Crystal  Symmetry  Case  measured  Theory  Result
CrB-type scandium monosilicide  -  Ca$_{Sc}$, substitution level 1/14  -  r2SCAN  a-axis lattice constant 4.028 Å; b 9.949 Å; lattice parameter c 3.675 Å; ⟨d$_{NN}$⟩ (dopant site, 7-fold coordination) 2.911 Å; change in average atomic volume 1.806 %
ordered Mg$_{0.25}$Cd$_{0.75}$Te  P$\bar{4}$3m, cubic  Cu$_{Cd}$, substitution level 1/12  -  r2SCAN  a-axis lattice constant 6.489 Å; ⟨d$_{NN}$⟩ (dopant site, 4-fold coordination) 2.603 Å; change in average atomic volume -2.049 %
Y$_{3}$CoAl$_{3}$Sn$_{2}$  P$\bar{6}$2m, hexagonal  -  -  r2SCAN  a-axis lattice constant 7.208 Å; lattice parameter c 4.269 Å; density ρ 5.567 g/cm³; avg. NN distance r$_{NN}$ 2.744 Å; shortest interatomic contact 2.643 Å
y-yttrium disilicate  -  Bi$_{Si}$ (site 1 of 2), substitution level 1/8  -  r2SCAN  a-axis lattice constant 5.122 Å; b 8.150 Å; lattice parameter c 7.304 Å; ⟨d$_{NN}$⟩ (dopant site, 4-fold coordination) 2.090 Å; change in average atomic volume 1.908 %
ScClI2  C2/m  S substituting for I, 25% S  -  r2SCAN+D3(BJ)  a-axis lattice constant 6.792 Å; b 11.79 Å; lattice parameter c 6.907 Å; ⟨d$_{NN}$⟩ (dopant site, 2-fold coordination) 2.424 Å; change in average atomic volume -13.94 %
orthorhombic cadmium diphosphide  -  -  a = 9.9, b = 5.408, c = 5.171 Å (diffraction, on the paper's own axes), density 4.18 g/cm³ (α, single crystal, X-ray)  HSE06  a-axis lattice constant 9.941 Å; b 5.438 Å; lattice parameter c 5.200 Å; density ρ 4.120 g/cm³; avg. NN distance r$_{NN}$ 2.297 Å; average distance between P and its 2 nearest neighbours 2.182 Å
Ag3TaSe2Te2  Cmm2  -  -  PBEsol  a-axis lattice constant 8.512 Å; b 9.042 Å; lattice parameter c 6.200 Å
ordered Ta$_{0.5}$Nb$_{0.5}$N  P$\bar{3}$m1, trigonal  O$_{N}$ (next to 6 Ta), x_O = 16.7%  -  r2SCAN  a-axis lattice constant 2.900 Å; lattice parameter c 17.86 Å; ⟨d$_{NN}$⟩ (dopant site, 6-fold coordination) 2.313 Å; change in average atomic volume 0.223 %
Hf$_{2}$FeIr  Fm$\bar{3}$m, cubic  -  -  r2SCAN  a-axis lattice constant 6.429 Å
Zr$_{2}$Co$_{3}$Si$_{4}$  P2$_{1}$/c, monoclinic  Nb$_{Zr}$, substitution level 1/8  -  PBEsol  a-axis lattice constant 7.256 Å; b 6.728 Å; lattice parameter c 5.145 Å; ⟨d$_{NN}$⟩ (dopant site, 18-fold coordination) 2.941 Å; change in average atomic volume -0.775 %
Cd$_{2}$Zn$_{6}$S$_{5}$Te$_{3}$  P3m1, trigonal  -  -  HSE06  a-axis lattice constant 4.096 Å; lattice parameter c 27.07 Å
HgGeSe  Pmn2$_{1}$, orthorhombic  -  -  PBEsol  a-axis lattice constant 3.748 Å; b 7.103 Å; lattice parameter c 5.574 Å; density ρ 7.883 g/cm³; avg. NN distance r$_{NN}$ 2.719 Å; shortest interatomic contact 2.589 Å